Computed values

Formula	Symmetry	Functional	Computed E_gap [eV]	experiment
trigonal Cl2Sr	No. 164	HSE06+D3(BJ)	6.47	Cl2Sr (Fm-3m): band gap 7.5 eV (Cl K and L2)
hexagonal Hf2InN	No. 194	optB88-vdW	0.00	-